DFT results

LDA run on zinc-blende cadmium sulfide finished: K0 = 68 GPa; vs lab value: CdS (P63mc): bulk modulus = 64.3 GPa
PBE+U run on VMn3O6 (space group Cmmm) finished: lattice constant a = 6.959 angstrom, unit cell dimension b = 9.985 angstrom, unit cell dimension c = 3.198 angstrom
GFN1-xTB (tight binding) run on SnSi2Ge3 (space group Imm2), -1.2% biaxial strain in the (001) plane (remark: without LO-TO splitting) finished: highest phonon wavenumber at q = 0 (without LO–TO splitting) = 358 1/cm
r²SCAN run on Ba3Si6N2O12 (space group P-3), -2% uniaxial strain along [1-100] (remark: doubtful) finished: direction-averaged hole mass mh (harmonic mean) = 1.935 m_0
RPBE run on TaMoS4, 2D form finished: average DOS within approximately ±0.2 eV of the Fermi level = 0.436 states/eV per atom
HSE06@PBE run on InGa2N3 (space group Cm), -2% uniaxial strain along [010] finished: computed smallest valence-to-conduction band gap at the same k-point = 1.702 eV
PBEsol run on YAlO3 (space group R-3c), +1% biaxial strain in the (0001) plane finished: V/N = 10.2 Å3/atom; vs lab value: unstrained YAlO3 (P63/mmc): volume = 12.34 Å³/atom (diffraction)
rSCAN run on BaYAs (space group I4/mmm), +2% biaxial strain in the (110) plane, other dimensions held finished: average DOS within approximately ±0.2 eV of the Fermi level = 0.927 states/eV per atom
PBEsol run on PdAgCu2 (space group P4/mmm), -1.5% biaxial strain in the (001) plane finished: average DOS within approximately ±0.2 eV of the Fermi level = 0.305 states/eV per atom, average vF = 7.911 10⁵ m/s, E_strain = 1.736 meV atom⁻¹, average in-plane normal stress (+ tensile, − compressive) = -1.330 GPa
vdW-DF-cx run on Li8HfO6 (space group R-3), at 2.5 GPa (remark: doubtful) finished: CBM effective mass = 1.49 m_0
PBE run on ordered Hf0.75Ti0.25O2 (space group Immm), +0.75% biaxial strain in the (001) plane finished: direction-averaged hole mass mh (harmonic mean) = 1.954 m_0
SevenNet-0 (machine-learned potential) run on ordered AlAs0.75Sb0.25 (space group R3m), at 2 GPa (remark: without LO-TO splitting) finished: highest phonon wavenumber at q = 0 (without LO–TO splitting) = 346 1/cm
WC run on InSbPAs (space group Pmm2) finished: V/N = 23.1 Å3/atom
SevenNet-l3i5 (machine-learned potential) run on Ti2Nb3ZrN6 (space group P3m1) finished: lowest zone-center optical phonon frequency (negative if imaginary) = 66.59 1/cm
r²SCAN run on WMoSTe3, sheet (remark: doubtful) finished: IP = 4.83 eV
MACE-MPA-0 (machine-learned potential) run on ordered Na0.75Li0.25Cl (space group P-43m) finished: speed of sound (longitudinal, polycrystalline) = 3.917 km s⁻¹, aggregate shear-wave velocity VS = 1.592 km s⁻¹, Debye characteristic temperature from elastic data = 176.0 K
PBE+D3(BJ) run on ordered W0.75Mo0.25Se3 (space group P4), at 2 GPa finished: lattice constant a = 6.226 angstrom, unit cell dimension c = 10.51 angstrom, crystal density = 6.504 g/cc, average nearest-neighbor distance ⟨dNN⟩ = 2.353 angstrom, minimum first-shell coordination distance d_min of W = 2.253 angstrom, d_max from W to its first coordination shell = 2.456 angstrom
PBE run on Lu4AlNbO10 (space group Cc), -1.2% biaxial strain in the (100) plane finished: V/N = 14.3 Å3/atom
PBEsol run on hexagonal nickel selenide (space group P6_3/mmc) finished: lattice constant a = 3.650 angstrom, unit cell dimension c = 5.105 angstrom, crystal density = 7.761 g/cc, average nearest-neighbor distance ⟨dNN⟩ = 2.464 angstrom; vs lab value: a = 3.661, c = 5.356 Å (NiAs type, 293 K, X-ray powder diffraction), density = 7.2 g/cm³ (hexagonal, 298 K)
PET-MAD-S 1.6 (machine-learned potential) run on HgHfNSb (space group P3m1) finished: lowest zone-center optical phonon frequency (negative if imaginary) = 32.89 1/cm
LDA run on iron(II) oxide (FeO) (space group F-43m), on the lattice of FeN (remark: doubtful) finished: spin polarization near EF = 20.71 %
LAK run on Hf2GeSiO8 (space group I-4m2) finished: direction-averaged hole mass mh (harmonic mean) = 2.635 m_0
r2SCAN+D3(BJ) run on CuSn4 (space group Ccce), +3% biaxial strain in the (010) plane finished: average in-plane normal stress (+ tensile, − compressive) = 1.975 GPa
PBEsol run on BaSrHfZrO6 (space group F-43m) finished: ΔE vs. P4/nmm order = 3.633 meV atom⁻¹